Calculated properties

Sn13C (I-4m2) by PET-OMat-S (machine-learned potential) → mean atomic volume 33.3 Å³/atom
monoclinic CaPtAs2O8 (C2/m), biaxially strained by +2% in the (001) plane by PET-MAD-S 1.6 (machine-learned potential) → mean atomic volume 13.3 Å³/atom
monoclinic Li2Ba2ZrS5 (C2/m) by PBEsol → mean atomic volume 22.5 Å³/atom
cubic MgHf3O4 (Pm-3m) by HISS → mean atomic volume 11.4 Å³/atom
3R delafossite YCuO2, [11-20] axis strained uniaxially by +2% by LDA → mean atomic volume 14.8 Å³/atom
Ba3As2O8 (R-3m) by r2SCAN+D3(BJ) → mean atomic volume 15.6 Å³/atom [measured: volume 15.63 Å³/atom (diffraction)]
cubic AuBC4N4 (P-43m) by HSE06 → mean atomic volume 18.6 Å³/atom
eta-AuSn4 (Ccce) by HSE06 → mean atomic volume 25.4 Å³/atom [measured: AuSn4 (Aea2): volume 24.84 Å³/atom (diffraction)]
ScPt2In (Fm-3m) by PBEsol → mean atomic volume 17.2 Å³/atom
AuAgCl6 (P312) by MACE-MPA-0 (machine-learned potential) → mean atomic volume 24.5 Å³/atom
tetragonal NbVCu2Ge4 (P4mm) by r²SCAN → mean atomic volume 14.5 Å³/atom
trigonal NbSi5C6 (P3m1) by LDA → mean atomic volume 10.8 Å³/atom